Computed values

Task: estimate the DFT (LDA) result for ZrWSi2 (Pmmm) (at 6 GPa).
Answer: average volume per atom 14.9 Å³ per atom

Q: What does DFT-PBE give for ZrHf₃Si₄ (Pmm2) (on the lattice of ZrTi3Si4)?
A: The N(E) within ~0.2 eV of EF is 0.428 states/eV per atom.

Task: estimate the DFT (LDA) result for Ge2SbGaTe5 (P3m1) (+1.5% biaxial strain in the (0001) plane).
Answer: E(ε) − E(0) 2.480 meV per atom and mean in-plane stress (negative in compression) 1.051 GPa

Task: estimate the PBE+U result for Mn₃FeF₁₀ (P2₁/c).
Answer: lattice parameter a 7.792 Å, lattice constant b 6.323 Å, c-axis length 8.779 Å and interaxial angle β in the conventional cell 115.9 degrees

Q: What does PBE0@PBE give for an isolated sheet of CdBrI (+0.8% biaxial strain in its plane) (remark: doubtful)?
A: The IP is 7.52 eV.

Task: estimate the WC result for an isolated sheet of TiSSe (-1.5% uniaxial strain in its plane, at right angles to a shortest lattice vector).
Answer: N(E) within ~0.2 eV of EF 0.280 states/eV per atom

Task: estimate the PBE+D3(BJ) result for V₂SSe₃ (P3m1) (on the lattice of W2SSe3).
Answer: net magnetization 0.29 μ_B/atom

Task: estimate the DFT-PBEsol result for SnGe₂Te₃ (P-3m1) (+4.5% uniaxial strain along [11-20], other dimensions held).
Answer: avg. NN distance rNN 2.992 Å, minimum distance from Ge to its nearest neighbors 2.967 Å and d_max from Ge to its first coordination shell 3.040 Å

Q: What does DFT-PBE give for WP (P-6m2) (+1.5% biaxial strain in the (0001) plane)?
A: The N(E) within ~0.2 eV of EF is 0.415 states/eV per atom, the mean Fermi velocity ⟨vF⟩ is 6.391 10⁵ m/s, the E(ε) − E(0) is 7.997 meV per atom and the mean in-plane stress (negative in compression) is 5.598 GPa.

Task: estimate the DFT (LDA) result for TaVSe₅ (Pm).
Answer: average volume per atom 24.5 Å³ per atom

Task: estimate the DFT-PBEsol result for Ru₂Co (Fmmm).
Answer: N(E) within ~0.2 eV of EF 1.570 states/eV per atom, mean Fermi velocity ⟨vF⟩ 3.458 10⁵ m/s, spin polarization near EF -12.36 % and maximum local spin moment 1.746 Bohr magnetons

Q: What does SevenNet-l3i5 (machine-learned potential) give for K2PbSnO3 (C2) (+1% biaxial strain in the (001) plane)?
A: The E(ε) − E(0) is 0.467 meV per atom and the mean in-plane stress (negative in compression) is 0.326 GPa.

Task: estimate the DFT (LDA) result for PbSnO₂ (R3m) (+3% biaxial strain in the (0001) plane, other dimensions held).
Answer: E(ε) − E(0) 15.99 meV per atom and mean in-plane stress (negative in compression) 4.553 GPa

When MnTe (Fm-3m) is measured, the volume is 26.73 Å³/atom (diffraction).
Q: What does DFT-PBE give for rock-salt MnTe (Fm-3m) (remark: not the ground state)?
A: The average volume per atom is 23.9 Å³ per atom.

Task: estimate the DFT-PBE result for an isolated sheet of Mo₃Nb₂VS₁₂.
Answer: work function 6.01 eV

Task: estimate the GFN1-xTB (tight binding) result for GaAl₃As₄ (P2/m) (+1% biaxial strain in the (100) plane) (remark: doubtful: it relaxed to a cell whose proportions differ from the given one's by over 8%).
Answer: E(ε) − E(0) 1.513 meV per atom and mean in-plane stress (negative in compression) 1.397 GPa

Task: estimate the rSCAN result for Ga8P7As (Cm) (remark: doubtful).
Answer: effective mass of electrons 0.27 m_0

Task: estimate the DFT-PBEsol result for MnPtCoPd (P4mm) (remark: not the ground state).
Answer: ρ_calc 12.75 g cm⁻³, avg. NN distance rNN 2.631 Å, lattice parameter a 2.721 Å, c-axis length 7.307 Å and mean distance d_avg of the 8 nearest atoms from the Pt site 2.655 Å

Q: What does DFT-PBE give for Co₂Ni₂PbGe (P3m1)?
A: The N(E) within ~0.2 eV of EF is 0.920 states/eV per atom.

Q: What does DFT (LDA) give for Fe3Co2Pd5 (C2/m) (+0.8% biaxial strain in the (100) plane)?
A: The net magnetization is 1.44 μ_B/atom.

Task: estimate the DFT-PBEsol result for Fe₃Pt₄Ni₅ (Pmmm) (+2.4% uniaxial strain along [001], other dimensions held).
Answer: avg. NN distance rNN 2.580 Å, minimum distance from Pt to its nearest neighbors 2.574 Å and d_max from Pt to its first coordination shell 2.719 Å

Q: What does DFT (r2SCAN) give for TaVMoO₈ (Cm) (-1% uniaxial strain along [001])?
A: The average volume per atom is 13.3 Å³ per atom.

Task: estimate the r2SCAN+D3(BJ) result for In4SeS3 (P-3m1) (+2% biaxial strain in the (0001) plane).
Answer: effective mass of electrons 0.14 m_0

Experimentally, unstrained WS2 (3R, R3m) has an electronic permittivity of 6.8 (along c, from reflectance at 0.83 um, at liquid-nitrogen temperature).
Q: What does PBE+D3(BJ) give for WS2 (P63/mmc) (-1% biaxial strain in the (0001) plane)?
A: The lowest optical phonon frequency at Γ (imaginary shown as negative) is 29.93 cm⁻¹ and the ⟨ε∞⟩ is 11.56.